crystal	space group	system	functional	remark	formation energy per atom [eV/atom]	experiment
monoclinic CdPbTe2	Cm	-	rev-vdW-DF2	-	-0.23	-
B2 ZrRu	Pm-3m	-	RPBE	-	-0.65	formation enthalpy -0.712 eV/atom (calorimetry)
NiAl	Amm2	started as Pm	PET-OMat-S (machine-learned potential)	-	-0.47	NiAl (B2, Pm-3m): formation enthalpy -120 kJ/mol
rhombohedral La2O6PtSn	R-3	-	AM05	doubtful: it includes the strain energy of another functional's geometry	-2.02	-
hexagonal Na2S	P63/mmc	-	DFT-PBEsol	-	-0.97	Na2S (Fm-3m): formation enthalpy -386.6 kJ/mol, or -1.3356 eV/atom (298 K)
MoSnPt2S8	C2/m	-	DFT-PBE	-	-0.33	-
trigonal S7SeSn2V2	P3m1	-	PBE+D3(BJ)	-	-0.65	-
hexagonal S8VW3	P-6m2	-	rev-vdW-DF2	doubtful: it includes the strain energy of another functional's geometry	-0.98	-
orthorhombic ZnSnN2	Pna21	-	revPBE+D3(BJ)	-	-0.13	-
orthorhombic Cl2N2TiZr	Pmm2	-	PBE+D3(BJ)	-	-1.72	-
orthorhombic Ge3Si2Sn	Imm2	-	MACE-MPA-0 (machine-learned potential)	-	0.06	-
TaPtS2Se2	C2/m	-	rev-vdW-DF2	-	-0.61	-
trigonal Co3FeNi2	P3m1	-	DFT-PBEsol	-	0.02	-
tetragonal S5V2	I4/mmm	-	DFT-PBEsol	-	-0.35	-
trigonal AlCHfV	P3m1	P3m1 atomic arrangement with 50% mixed pairs	vdW-DF-cx	doubtful: it includes the strain energy of another functional's geometry	-0.58	-
rhombohedral Al3As3In2Sb2	R3m	-	MACE-MPA-0 (machine-learned potential)	-	-0.25	-
CaZn5	P6/mmm	-	LAK	doubtful: it includes the strain energy of another functional's geometry	-0.24	formation enthalpy -138.1 kJ/mol (ξ)
ZrTiSi2O8	P321	P321 order with 0% unlike pairs	DFT-r2SCAN	-	-3.15	-
rhombohedral AsBPTl	R3m	-	DFT-r2SCAN	-	0.31	-
In2O3	Pnma	-	DFT-PBE	-	-1.31	In2O3 (Ia-3): formation enthalpy -222.47 kcal/mol (298 K)
Mo4S3Se5	P3m1	P3m1 order with 25% unlike pairs	PET-MAD-S 1.6+D3(BJ) (machine-learned potential)	-	-0.86	-
tetragonal Hf2KLaSe6	P4/mmm	-	MACE-MPA-0 (machine-learned potential)	-	-1.37	-
orthorhombic CaS4Ti2	Imma	-	DFT (LDA)	doubtful: it includes the strain energy of another functional's geometry	-1.54	-
monoclinic Au2FeO4Sc	C2/m	-	vdW-DF-cx	doubtful: it includes the strain energy of another functional's geometry	-1.66	-
hexagonal CaTaTe3	P63/mmc	-	DFT-PBE	-	-0.55	-
tetragonal CdO4Zn3	P4/mmm	-	DFT-PBE	doubtful: it includes the strain energy of another functional's geometry	-1.11	-
NbTiO4	I-4m2	-	MACE-MPA-0 (machine-learned potential)	-	-2.90	-
CoNi3Ge2Si2	Pm	-	DFT (LDA)	doubtful: it includes the strain energy of another functional's geometry	-0.49	-
trigonal Cd3S5SeZn3	P3m1	-	DFT-r2SCAN	-	-0.84	-
rhombohedral As3In5P2	R3m	-	DFT-PBEsol	-	-0.19	-
trigonal O2SnZn	P3m1	-	MACE-MPA-0 (machine-learned potential)	doubtful: it relaxed to a cell whose proportions differ from the given one's by over 8%	-1.28	-
Be3CdS2Se2	R3m	-	DFT-PBEsol	-	-0.75	-